Within LDA, a (010)-oriented surface of orthorhombic VCr (Cmmm) (d_slab = 8.3 Å) is found to have a N(E) within ~0.2 eV of EF of 0.991 states/eV per atom. Within DD-RSH-CAM, a neutral Zr-on-Hf antisite (site 1 of 3) in Hf3ZrS6Se2 (Pm) (24-atom cell) is found to have a calculated largest energy gap near the Fermi level of 1.600 eV and a calculated E_gap (HOMO-LUMO) of 1.600 eV. monoclinic ScNaV2O7 (C2) was studied in r²SCAN, where its average volume per atom equals 13.6 Å3/atom. A Cr atom occupying a Ti lattice site (Cr_Ti) in corundum-type Ti2O3 (R-3c) (12.5% Cr-doped) was studied in r²SCAN, where its spin polarisation in the vicinity of the Fermi level equals -1.30 %, its net spin magnetisation per cell equals 2.085 μ_B and its largest atomic spin magnetic moment equals 2.464 μ_B. Within BEEF-vdW, orthorhombic TiCo5 (Cmmm) (remark: doubtful: it includes the strain energy of another functional's geometry) is found to have a formation energy per atom of -0.14 eV/atom. The neutral P self-interstitial (P_i) in monoclinic In2Al3P2As3 (C2) (30-atom supercell, referenced to the pure elements) was studied in GAM (remark: doubtful: it includes the strain energy of another functional's geometry), where its formation energy equals 3.06 eV. Fe substituting for Ir in IrCoGa2 (Fm-3m) (1 in 8) was studied in BEEF-vdW (remark: doubtful), where its net spin magnetisation per cell equals 0.608 μ_B. Within TASK, a Te atom occupying an I lattice site (Te_I) (site 3 of 3) in triclinic Ba4PI5 (P-1) (1 of 15 replaced) (remark: doubtful: differences from other cells or methods may come from unequal k-meshes, smearings or other settings) is found to have a largest atomic spin magnetic moment of 0.362 μ_B. Within r²SCAN, a (100)-oriented slab of Ca2Cu2Ga (thickness ≈ 8 Å, Cd substituted for the outermost Ca) is found to have a work function Φ of 4.43 eV. A Cd atom occupying a Sn lattice site (Cd_Sn) in tetragonal PtPd9Sn2 (P4/mmm) (1 of 4 replaced) was studied in PBEsol, where its ΔE_sub equals 0.91 eV. Ta substituting for Ti (11-fold site) in Ti2As (P31m) (1 in 18) was studied in HSE06, where its N(E) within ~0.4 eV of EF equals 0.620 states/eV per atom. Within PBEsol, a Gd atom occupying an Y lattice site (Gd_Y) (next to 3 Si and 3 Te) in rhombohedral Y8Si3PTe4 (R-3m) (1 of 16 replaced) is found to have a N(E) within ~0.4 eV of EF of 0.251 states/eV per atom, a spin polarisation in the vicinity of the Fermi level of -4.62 %, a net spin magnetisation per cell of 6.961 μ_B and a largest atomic spin magnetic moment of 6.968 μ_B. Within HSE06, a (110)-oriented surface of tetragonal Ir3Co4Pt (P4mm) (d_slab = 9.3 Å) is found to have a calculated bandgap energy of 0.00 eV. monoclinic MgLu2TiO6 (P21/c) was studied in SevenNet-l3i5 (machine-learned potential) (remark: without LO-TO splitting), where its highest phonon wavenumber at q = 0 (without LO–TO splitting) equals 679 1/cm. Within r²SCAN, a (11-20)-oriented surface of trigonal Co2PtNiCu4 (P3m1) (d_slab = 5.1 Å) is found to have a magnetic moment of 0.55 μB/atom. Within r²SCAN, an I atom occupying a Se lattice site (I_Se) in trigonal Ba2Zn2O2SeTe (P3m1) (1 of 4 replaced) (remark: doubtful: the moment doesn't fit the electron count, so bands are partly filled on this k-mesh) is found to have a net spin magnetisation per cell of 0.778 μ_B and a largest atomic spin magnetic moment of 0.052 μ_B. A (010)-oriented surface of monoclinic ordered Ba0.2Sr0.8O (C2/m) (d_slab = 5.5 Å) was studied in HISS, where its calculated min. direct gap equals 2.633 eV. Within LDA, a (110)-oriented surface of tetragonal Y3ScIr4 (P4/mmm) (d_slab = 11.6 Å) is found to have a work function Φ of 3.46 eV. The (11-20) surface of CoCuAl3 (R3m) (6.8 Å film) was studied in r²SCAN (remark: doubtful), where its work function Φ equals 4.22 eV. A (110)-oriented surface of tetragonal Ti3Mo2Pt (P4/mmm) (d_slab = 4.4 Å) was studied in LDA, where its work function Φ equals 4.28 eV. Within GW (G0W0@r²SCAN), a neutral Ge vacancy in alpha-cristobalite GeO2 (P41212) (24-atom cell) is found to have a calculated largest energy gap near the Fermi level of 3.484 eV and a calculated E_gap (HOMO-LUMO) of 3.484 eV. When undoped GeO2 (rutile, P42/mnm) is measured, the band gap is 4.6 eV (single crystal, spectroscopic ellipsometry). Co3PtPd (R3m) was studied in EAM (force field), where its G_VRH equals 62.22 GPa, its VRH Young's modulus equals 168.7 GPa, its elastic stiffness coefficient c11 equals 301.7 GPa, its elastic stiffness coefficient c12 equals 156.2 GPa, its elastic stiffness coefficient c13 equals 133.6 GPa and its elastic stiffness coefficient c33 equals 303.9 GPa. A neutral N-site vacancy (V_N) (site 1 of 3) in orthorhombic YWN3 (Pmc21) (simulation box of 30 atoms) was studied in r²SCAN+D3(BJ), where its calculated largest energy gap near the Fermi level equals 1.121 eV and its calculated E_gap (HOMO-LUMO) equals 0.000 eV. Within SevenNet-l3i5+D3(BJ) (machine-learned potential), tetragonal Cs2Sr2PAs (P4mm) is found to have a G_VRH of 5.03 GPa, a VRH Young's modulus of 13.76 GPa, an elastic stiffness coefficient c11 of 31.29 GPa, an elastic stiffness coefficient c12 of 6.97 GPa, an elastic stiffness coefficient c13 of 11.20 GPa and an elastic stiffness coefficient c33 of 34.28 GPa. Within PET-OMAD-S (machine-learned potential), a (100)-oriented surface of tetragonal HfNb2Ga2 (P4/mbm) (d_slab = 7.0 Å) is found to have a surface energy of 2.40 J/m2. A Ga atom occupying a Si lattice site (Ga_Si) (site 1 of 3) in trigonal TiCo6Si6 (P-31m) (1 of 18 replaced) was studied in PBEsol (remark: doubtful), where its net spin magnetisation per cell equals 1.468 μ_B. Within r²SCAN+rVV10, an Au atom occupying a Pt lattice site (Au_Pt) in cubic IrPtCuAl (F-43m) (1 of 8 replaced) is found to have a ΔE_sub of 0.98 eV. A (110)-oriented surface of tetragonal ordered InP0.5As0.5 (P4/mmm) (d_slab = 5.6 Å) was studied in r²SCAN (remark: doubtful), where its work function Φ equals 5.05 eV. An Y atom occupying a La lattice site (Y_La) in monoclinic SrLaAgSe3 (C2/m) (1 of 6 replaced) was studied in r²SCAN, where its calculated largest energy gap near the Fermi level equals 1.258 eV and its calculated E_gap (HOMO-LUMO) equals 1.258 eV. Within TASK, tetragonal ordered Ga0.8Al0.2Sb (I-4) is found to have a hole effective mass (harmonic mean over directions) of 0.120 mₑ. A (100)-oriented slab of Fe3Ir (thickness ≈ 8 Å, indexed as {0001} in the underlying hexagonal cell, Co substituted for the outermost Fe) was studied in HSE06 (remark: doubtful), where its magnetic moment equals 2.14 μB/atom. As substituting for S in GaSF (Pnnm) (1 in 8) was studied in r²SCAN+D3(BJ) (remark: doubtful: the cell isn't fully relaxed), where its net spin magnetisation per cell equals 1 μ_B and its largest atomic spin magnetic moment equals 0.436 μ_B.